Simulation summary

Rb2TiF4Cl2 (C2/m) by LDA (remark: doubtful) → mean electron effective mass 7.33 electron masses
CuPS₃ (P4₂/mnm), +3.6% [001] uniaxial strain, lateral dimensions fixed by PBEsol (remark: doubtful) → mean electronic relative permittivity 7.537, long-wavelength refractive index (mean over directions) 2.745
HgCu₂GeS₂Se₂ (Fmm2), same cell size and shape as Cu₂HgSnS₂Se₂ by HSE06 → computed smallest direct gap 0.768 eV
spinel cadmium indium oxide, uniaxially strained by +1% along [001] by PBE0 → lowest optical phonon at the zone centre (negative if imaginary) 89.21 cm⁻¹
NbNaS₂ (P6₃/mmc), same cell size and shape as NaNbSe₂ by PBEsol → mean distance to the nearest neighbour 2.654 Å, mean distance from the S site to its 6 nearest neighbours 2.768 Å
FeTl3 (P42/mnm) by HSE06 → largest spin moment on one atom 3.194 μB
ZrSe₂ (zirconium(IV) selenide) (R3̄m) by r2SCAN+D3(BJ) (remark: without LO-TO splitting) → highest zone-center phonon frequency 265 cm⁻¹
ordered In₀.₂Al₀.₈Sb₀.₆As₀.₄ (R3m) by PBEsol → lowest optical phonon at the zone centre (negative if imaginary) 34.56 cm⁻¹
Bi₃AuCo (P2₁/m) by r2SCAN → density 11.83 g/cm³, mean distance to the nearest neighbour 2.729 Å, lattice constant a 7.768 Å, lattice constant b 4.046 Å, lattice constant c 7.981 Å, β of the conventional cell 98.72 °
AlGaInBP₄ (I4̄) by r2SCAN → computed band gap 1.4 eV
Ga4AlBN2As4 (Cm) by rev-vdW-DF2 (remark: doubtful: it includes the strain energy of another functional's geometry) → energy of mixing from Ga2AlNAs2 and Ga2BNAs2 in the P3m1 structure 17.36 meV/atom
Zn₄Cd₂SOTe₄ (C2) by PBEsol → formation energy -0.5 eV per atom
Mg2C (Fm-3m) by vdW-DF3-opt1 (remark: without LO-TO splitting) → highest zone-center phonon frequency 407 cm⁻¹
NiSe (nickel monoselenide) (Fm3̄m) by r2SCAN → density of states within about 0.4 eV of the Fermi level 0.711 states/eV per atom, highest zone-centre vibration of the computed cell 182.5 cm⁻¹
Ga₄Ca₂SO₇ (R3m) by SevenNet-0 (machine-learned potential) → volume 13 Å³ per atom
Li4CaBi2 (R-3m), on the lattice of Li4CaSb2 by r2SCANh → computed band gap 1.2 eV
AsSeCl (R3m) by rev-vdW-DF2 → volume 24 Å³ per atom
TiIn₂F₆ (C2/m), shear strain of +4.5% between the [001] and [010] directions by r2SCAN (remark: doubtful: it relaxed to a cell whose proportions differ from the given one's by over 8%) → lowest optical phonon at the zone centre (negative if imaginary) 24.60 cm⁻¹, mean electronic relative permittivity 3.612, long-wavelength refractive index (mean over directions) 1.901
BiRuTa (F4̄3m) by PET-MAD-S 1.6+D3(BJ) (machine-learned potential) → bulk modulus 190 GPa
CuAu₂Pd₅ (I4/mmm) by EAM (force field) (remark: without LO-TO splitting) → highest zone-center phonon frequency 206 cm⁻¹
PtNiSi (P3m1), +1.2% uniaxial strain along [1-100] by PBEsol → resistivity at 300 K 12 μΩ cm [lab value: unstrained PtNiSi (P-62m): resistivity = 273 μΩ cm (polycrystal, 300 K, four-probe)]
CuCsSe (Cmcm) by PBE0+SOC → lowest optical phonon at the zone centre (negative if imaginary) 23.04 cm⁻¹
Fr2AgBiBr2Cl4 (I4/mmm) by PBEsol → mean electron effective mass 0.33 electron masses
rhombohedral lanthanum iron oxide, -3% [0001] uniaxial strain, lateral dimensions fixed by r2SCAN-L → density of states within about 0.2 eV of the Fermi level 0.494 states/eV per atom, spin polarisation near the Fermi level -46.06 %, largest spin moment on one atom 3.310 μB [lab value: unstrained LaFeO3 (orthorhombic perovskite, Pnma): ordered moment = 3.9 μB (for Fe)]